Calculated properties

| compound | symmetry | case | functional | remark | result | measured |
|---|---|---|---|---|---|---|
| monoclinic Mg5ZnS2Te4 | Cm, #8 | - | r²SCAN | - | V/N 28.9 Å^3/atom | - |
| Rb2SrPb2Se4 | C2/m | - | LDA | - | CBM effective mass 0.30 m₀ | - |
| tetragonal Ni4GeSi | P4/mmm, #123 | - | PBEsol+SOC | - | computed band gap 0.00 eV | - |
| tetragonal Hg4SSe2Te | P-4m2, #115 | using the Cd4SSe2Te cell parameters | HISS+SOC | doubtful: the gap is so narrow that the bands may be crossed or inverted | computed direct band gap 0.073 eV | - |
| tetragonal Ba2Sb | I4/mmm, #139 | -1.5% uniaxial deformation along [110] | r²SCAN | - | computed band gap 0.00 eV | - |
| wurtzite zinc selenide | P63mc, #186 | - | GGA-PBEsol | - | Γ-point frequency of the computational cell's topmost phonon branch 225.1 cm^-1 | - |
| tetragonal CsKPdH2 | I4mm, #107 | - | PET-MAD-S 1.6 (machine-learned potential) | - | stiffness matrix element C44 3.75 GPa; ν_VRH 0.299; polycrystalline longitudinal sound velocity 2.557 km s⁻¹; transverse wave speed cT in a polycrystalline solid 1.369 km s⁻¹; θD from the mean sound velocity 158.1 K | - |
| orthorhombic Cu2GeS2Te | Imm2, #44 | -2% uniaxial deformation along [010] | GGA-PBEsol | doubtful: the gap is so narrow that the bands may be crossed or inverted | computed direct band gap 0.257 eV | - |
| cubic PtGe2 (platinum digermanide) | Fm-3m, #225 | - | r²SCAN | - | enthalpy of formation -0.27 eV atom⁻¹ | - |
| rhombohedral KLu2FeO6 | R-3, #148 | - | r²SCAN | - | V/N 13.7 Å^3/atom | - |
| orthorhombic CsCu2VS4 | Ama2, #40 | - | GGA-PBEsol | - | transverse wave speed cT in a polycrystalline solid 1.743 km s⁻¹; θD from the mean sound velocity 203.2 K | - |
| MgLa2SnO6 | R-3 | - | HISS | - | lowest ω_opt(Γ) (< 0 if imaginary) -39.03 cm^-1 | - |
| trigonal Cd2ZnSe2Te | P3m1, #156 | - | SCAN0 | - | computed band gap 2.23 eV | - |
| monoclinic Si2O3 (silicon sesquioxide) | P21/c, #14 | - | GGA-PBEsol | doubtful | direction-averaged optical dielectric constant 6.769; isotropically averaged refractive index n(λ → ∞) 2.602 | Si2O3 (phase not stated): refractive index = 1.55 (film, at 1000 nm) |
| Cd3HgS2Te2 | R3m | - | PET-OMAD-S (machine-learned potential) | - | Voigt–Reuss–Hill shear modulus 13.48 GPa; Young's modulus (Voigt–Reuss–Hill average) 36.93 GPa; stiffness matrix element C11 71.46 GPa; stiffness matrix element C12 36.76 GPa; stiffness matrix element C13 32.46 GPa; stiffness matrix element C33 79.62 GPa | - |
| orthorhombic Ir2NiCuAl4 | Cmmm, #65 | - | HSE | - | B0 188 GPa | - |
| tetragonal TaRh | P4/mmm, #123 | - | r²SCAN | - | electronic density of states near the Fermi level (within about 0.2 eV) 0.716 states/eV per atom; mean magnitude of the group velocity on the Fermi surface 6.482 10⁵ m/s | - |
| hexagonal LaSH | P-6m2, #187 | - | PET-OMat-S (machine-learned potential) | without LO-TO splitting | highest Γ-point phonon frequency 1103 cm^-1 | - |
| C15 TaV2 | Fd-3m, #227 | - | r²SCAN | - | electronic density of states near the Fermi level (within about 0.4 eV) 1.393 states/eV per atom | - |
| antifluorite magnesium silicide | - | - | GGA-PBEsol | - | V/N 21.1 Å^3/atom | volume = 21.34 Å³/atom (diffraction) |
| Al2PSb | Pmc21 | - | PBE0 | - | computed direct band gap 2.110 eV | - |
| tetragonal Rb2CdF2I2 | I4/mmm, #139 | -1.5% equibiaxial strain in (001), other strain components zero | PBEsol+D3(BJ) | - | E_strained − E_unstrained 3.637 meV/atom; average of the two in-plane principal stresses (tension taken as positive) -1.343 GPa | - |
| tetragonal Ag2HgSiSe4 | I-42m, #121 | +4.5% [110]/[001] shear strain | r²SCAN | - | mean distance to the closest neighbouring atom 2.426 Å; shortest Se nearest-neighbour distance 2.286 Å; longest Se–neighbour distance in the first coordination sphere 2.733 Å | - |
| monoclinic Ga3AlPN3 | Pm, #6 | +0.8% uniaxial deformation along [100] | HISS | - | V/N 12.9 Å^3/atom | - |
| LiCa2NTe | P4/mmm | - | LAK | - | enthalpy of formation -1.14 eV atom⁻¹ | - |
| rhombohedral CsRb2Au3P2 | R-3m, #166 | - | DD-r2SCANH | - | computed band gap 2.16 eV | - |
| tetragonal Pt4Pd6LiAu | I4/mmm, #139 | - | HSE | - | V/N 15.0 Å^3/atom | - |
| tetragonal CaTiV2O8 | I-4m2, #119 | - | DD-r2SCANH+SOC | - | computed band gap 3.55 eV | - |
| monoclinic La6As2SbBi3 | C2/m, #12 | - | PET-MAD-S 1.6 (machine-learned potential) | - | V/N 33.8 Å^3/atom | - |
| AgAlIn2 | Amm2 | - | PET-OMat-S (machine-learned potential) | - | V/N 22.8 Å^3/atom | - |
| trigonal Pt2Zn2Ga | P-3m1, #164 | - | SevenNet-0 (machine-learned potential) | without LO-TO splitting | highest Γ-point phonon frequency 185 cm^-1 | - |
| tetragonal PdFe8 | I4/mmm, #139 | - | HSE | - | computed band gap 0.00 eV | - |